Q: What does DFT (PBE) give for rhombohedral SnPb [R-3m] (-3% biaxial strain parallel to (10-10))?
A: The lattice parameter a is 3.587 Å, the c lattice constant is 16.78 Å, the density is 9.085 g/cm³, the mean nearest-neighbour (NN) spacing is 3.370 Å, the shortest center-to-vertex distance in the Sn coordination polyhedron is 3.370 Å and the distance from tin to the furthest atom in its first coordination sphere is 3.587 Å.

Q: What does DFT (PBEsol) give for VMn [Pm-3m]?
A: The lattice parameter a is 2.837 Å, the density is 7.702 g/cm³, the mean nearest-neighbour (NN) spacing is 2.457 Å, the shortest center-to-vertex distance in the Mn coordination polyhedron is 2.457 Å and the distance from manganese to the furthest atom in its first coordination sphere is 2.457 Å.
As measured, it has a = 2.9 Å (diffraction).

Q: What does DFT (PBE) give for tetragonal ZrHfSi2O8 [I-4m2] (+2% [001] uniaxial strain)?
A: The lattice parameter a is 6.619 Å, the c lattice constant is 6.137 Å, the density is 5.606 g/cm³, the mean nearest-neighbour (NN) spacing is 1.726 Å, the shortest center-to-vertex distance in the Hf coordination polyhedron is 2.129 Å and the distance from hafnium to the furthest atom in its first coordination sphere is 2.310 Å.

Q: What does DFT (PBE) give for trigonal ordered Mg0.25Zn0.75O [P3m1] (+1% biaxial strain parallel to (0001))?
A: The lattice parameter a is 3.326 Å, the c lattice constant is 10.42 Å, the density is 4.734 g/cm³, the mean nearest-neighbour (NN) spacing is 2.007 Å, the shortest center-to-vertex distance in the Mg coordination polyhedron is 1.996 Å and the distance from magnesium to the furthest atom in its first coordination sphere is 2.004 Å.

Task: estimate the r2SCAN meta-GGA result for orthorhombic Cs4Si3S3 [Fmm2].
Answer: lattice parameter a 8.566 Å, b lattice parameter 10.57 Å, c lattice constant 15.84 Å, density 3.298 g/cm³ and mean nearest-neighbour (NN) spacing 2.761 Å

Task: estimate the DFT-LDA result for MgMn2Se4 [Fd-3m] (spins ferromagnetic).
Answer: lattice parameter a 10.30 Å, density 5.473 g/cm³ and mean nearest-neighbour (NN) spacing 2.440 Å

Task: estimate the PBE+D3(BJ) result for TaWS4 [P-6m2].
Answer: lattice parameter a 3.227 Å, c lattice constant 12.04 Å, density 7.542 g/cm³, mean nearest-neighbour (NN) spacing 2.436 Å, shortest center-to-vertex distance in the Ta coordination polyhedron 2.450 Å and distance from tantalum to the furthest atom in its first coordination sphere 2.450 Å

Q: What does DFT (PBEsol) give for rhombohedral AgInAu4 [R3]?
A: The lattice parameter a is 5.043 Å, the c lattice constant is 14.42 Å, the density is 15.85 g/cm³, the mean nearest-neighbour (NN) spacing is 2.902 Å, the shortest center-to-vertex distance in the In coordination polyhedron is 2.912 Å and the distance from indium to the furthest atom in its first coordination sphere is 2.946 Å.